[r2SCAN] B2 MgLa: resistivity at 300 K = 60.4 μΩ cm
[PBE] β-PdCu, -1.2% biaxial strain in the (001) plane: mean Fermi velocity = 3.697 10⁵ m/s, Drude plasma energy (mean over directions) = 5.686 eV, Drude plasma energy (in the basal plane) = 5.723 eV, Drude plasma energy (along c) = 5.612 eV, resistivity times mean free path, ρλ (mean over directions) = 9.568 10⁻¹⁶ Ω m², resistivity times mean free path, ρλ (in the basal plane) = 9.545 10⁻¹⁶ Ω m²
[PET-OMat-S (machine-learned potential)] BaSb2O6 (No. 162): volume = 16.4 Å³ per atom [experimental value: volume = 15.59 Å³/atom (294 K, diffraction)]
[HSE06@PBE] indium aluminum nitride In2AlN3 (No. 164), +3% shear strain between [0001] and [11-20]: computed band gap = 2.15 eV